DFT results

AsBrNa4 in I4/mmm, -1% biaxial strain in the (001) plane | vdW-DF-C09 (remark: without LO-TO splitting) | ω$_{max}$(Γ) 223 cm⁻¹
demicheleite-(Br) (bismuth sulfobromide), -1% biaxial strain in the (010) plane | PET-MAD-S 1.6+D3(BJ) (machine-learned potential) | volume 27.1 Å³/atom; vs experiment: unstrained BiSBr (Pnma): volume 26.00 Å³/atom (diffraction)
ordered InGa$_{0.5}$Al$_{0.5}$Se$_{3}$ in P$\bar{6}$m2 | SevenNet-l3i5 (machine-learned potential) | volume 25.6 Å³/atom
magnesium silicon arsenide (MgSiAs$_{2}$) in R$\bar{3}$m | MACE-MPA-0 (machine-learned potential) | formation enthalpy -0.14 eV atom⁻¹